Formula	Symmetry	Case	Method	Remark	Work function [eV]	observed
delafossite PdCoO2	#166	(11-20) surface, 5.6 Å film	LDA	-	4.9	PdCoO2 (R-3m): work function = 7.8 eV (single crystal, (0001) face, scanning tunnelling microscopy)
Mg5Rh6Bi intermetallic	-	(010) film, about 13 Å thick ({110} on the underlying cubic axes), with Cd for the outermost Mg	LDA	-	4.9	-
LaRhIn intermetallic	#189	(10-10) surface, 13.1 Å film	HSE06	-	2.8	-
Cu2Sb2S5	#12	sheet, 1 layer	r2SCAN+D3(BJ)-ATM+SOC	-	6.0	-
ullmannite-type IrBiTe	-	(001) surface, 9.8 Å film	PBEsol	doubtful	4.5	-
titanium manganese oxide TiMn2O6	#162	(10-10) surface, 4.1 Å film	PBEsol+SOC	not the ground state	5.6	-
lanthanum osmium germanide LaOsGe3	#107	(100) surface, 13.2 Å film	HSE06	-	4.2	-
magnesium nickel phosphide MgNiP	#129	(100) surface, 9.4 Å film	PBEsol	-	4.2	-
Y2SiSe	#166	(11-20) surface, 10.1 Å film	r2SCAN	-	3.7	-
Ti3Mo2Pt intermetallic	#123	(110) surface, 4.4 Å film	HISS	-	4.4	-
Fe5PtPdNi3 intermetallic	#99	(110) surface, 5.5 Å film	HSE06	-	4.5	-
GeSi5C2	P3m1	(11-20) surface, 5.0 Å film	WC	-	5.0	-
Ti2NbAl3	P-3m1	(11-20) surface, 9.0 Å film	PBEsol	-	4.4	-
Fe2Co2Al7 intermetallic	#12	(010) surface, 11.1 Å film	PBEsol	-	4.1	-
MgRh2Zn2 intermetallic	-	(100) film, about 14 Å thick (on the ordered crystal's own axes), with Al for the outermost Zn	HSE12s	-	4.2	-
InSnBi intermetallic	#107	(100) surface, 9.0 Å film	HSE06	-	4.0	-
gold germanide Au3Ge2	#2	(100) surface, 14.7 Å film	PBEsol	-	4.7	-
Pd2Te2SeS	P21	(100) surface, 18.3 Å film	r2SCAN	-	4.9	-
hafnium zirconium nitride HfZrN2	#187	(11-20) surface, 9.4 Å film	r2SCAN	-	3.9	-
titanium rhodium silicide Ti2RhSi2	#127	(100) surface, 6.1 Å film	r2SCAN+SOC	-	4.2	-
Mg2NiCu intermetallic	#225	(110) surface, 6.5 Å film	PBEsol	-	4.1	-
MgTi intermetallic	#129	(101) surface, 8.2 Å film	SCAN+rVV10	-	3.7	-
Nb3Mo2Ru intermetallic	-	(010) film, about 14 Å thick ({110} on the underlying cubic axes)	r2SCAN	-	4.3	-
Sc4NiCu3 intermetallic	#123	(110) surface, 9.0 Å film	HSE06	-	3.5	-